First-principles data

ordered AlP$_{0.8}$As$_{0.2}$ [Imm2], at 4 gigapascals by r2SCAN -> atomic volume 20.1 Å³ per atom
Lu$_2$C$_3$N$_6$ [R$\bar{3}$c], +0.8% strain applied along the [1$\bar{1}$00] axis by RS-DDH -> calculated lowest direct band-gap energy E$_{dir}$ 6.423 eV
AuV$_5$ [Cmmm] by PBEsol -> atomic volume 13.5 Å³ per atom
monoclinic LaScIn₂N₄ [C2/m] by PET-OMat-S+D3(BJ) (machine-learned potential) -> atomic volume 13.7 Å³ per atom
V$_2$Ta$_3$ [I4/mmm] by PET-OMat-S (machine-learned potential) -> bulk elastic modulus 174 GPa
Ca$_3$NSb [Pm$\bar{3}$m], at 1.5 gigapascals by PBEsol -> unit-cell edge length a 4.765 Å, density 3.930 g/cm3, mean nearest-neighbour distance 2.580 Å, minimum first-shell distance around Ca 2.382 Å, longest center-to-vertex distance in the Ca coordination polyhedron 2.382 Å, dilatation ΔV/V -2.270 %; vs measured: Ca3NSb (Pm-3m) at ambient pressure: a = 4.854 Å (powder X-ray diffraction)
RbAg3Te2 [P-3m1] by LDA (remark: doubtful: it relaxed to a cell whose proportions differ from the given one's by over 8%; without LO-TO splitting) -> ω$_{max}$(Γ) 249 cm^-1
cubic Cs₂ZnGeCl₆ [Fm3̄m] by PBEsol -> bulk elastic modulus 36 GPa
Ga$_2$Ta [P4/mmm] by AM05 -> calculated bandgap 0.00 eV
OsO2 [P42/mnm], +1.8% shear strain between [110] and [001] by r2SCAN -> mean nearest-neighbour distance 1.946 Å, minimum first-shell distance around Os 1.946 Å, longest center-to-vertex distance in the Os coordination polyhedron 2.011 Å
AgCo2Al3 [P4/mmm] by r2SCAN -> C$_{33}$ 156.5 GPa, C$_{44}$ 91.23 GPa, Voigt-Reuss-Hill Poisson ratio ν$_{VRH}$ 0.294, longitudinal sound velocity v$_l$ (polycrystalline) 6.124 km s⁻¹, isotropic aggregate V$_S$ 3.308 km s⁻¹, elastic-constant Debye temperature T$_D$ 468.9 K
Hg2SnGeAs4 [I-42m] by PET-MAD-S 1.6 (machine-learned potential) -> enthalpy of formation 0.00 eV atom⁻¹
Li$_4$OBr$_2$ [I4/mmm] by PBEsol -> static k value 12.2
Se$_2$I [C2/m] by HSE06+D3(BJ) -> enthalpy of formation -0.09 eV atom⁻¹
CsAg2TlCl4 [P2/m] by PBEsol -> enthalpy of formation -0.92 eV atom⁻¹
Rb3VSe4 [I-43m] by LDA -> hole effective mass m$_h$* harmonically averaged over directions 0.938 m_e